2H-WSe$_{2}$, biaxial ε$_{∥}$ = -0.5%, (0001) plane
functional: PBE+D3(BJ)
energy relative to the unstrained cell: 0.771 meV/atom
mean in-plane stress, positive in tension: -1.189 GPa

Co$_{2}$InVO$_{6}$ (Cmcm, No. 63)
functional: PBE+U
largest spin moment on one atom: 2.710 μB

AsNiSe$_{3}$ (C2/m, No. 12), under an applied pressure of 4.5 GPa
functional: r2SCAN+rVV10
density of states within about 0.2 eV of the Fermi level: 0.466 states/eV per atom

As$_{2}$Se$_{3}$, 2D sheet, isotropic in-plane strain of +0.8%
functional: PBE+D3
calculated band gap: 1.7 eV

RuCo2Pd2Si10 (I4mm), at 12 GPa
functional: DFT-PBEsol
volume: 13 Å³ per atom

HfTiO4 (P-421m)
functional: DFT-r2SCAN
energy of formation: -3.5 eV per atom
expt.: HfTiO4 (orthorhombic alpha-PbO2 type, disordered, Pbcn): formation enthalpy = -2034 kJ/mol (powder, 298 K, oxide-melt solution calorimetry with tabulated oxide enthalpies)

TiWVC$_{2}$ (R3m, No. 160)
functional: SCAN
calculated band gap: 0.0 eV

PtCu (P3m1, No. 156)
functional: RPBE
density of states within about 0.2 eV of the Fermi level: 0.536 states/eV per atom

wurtzite CdTe (P6$_{3}$mc, No. 186)
functional: DFT (LDA)
remark: without LO-TO splitting
top optical phonon: 153 cm⁻¹
expt.: CdTe (F-43m): highest zone-centre phonon = 141 cm⁻¹ (Raman scattering)

SnGe$_{2}$SiO$_{8}$ (Pmmm, No. 47), biaxial ε$_{∥}$ = +1.5%, (001) plane
functional: DFT-PBE
calculated smallest direct gap: 0.995 eV

MgAl3 (Cmmm), -1.5% biaxial strain in the (001) plane
functional: MACE-MPA-0 (machine-learned potential)
energy relative to the unstrained cell: 2.856 meV/atom
mean in-plane stress, positive in tension: -1.704 GPa

Zr3GeO8 (Immm)
functional: DFT-r2SCAN
calculated band gap: 2.6 eV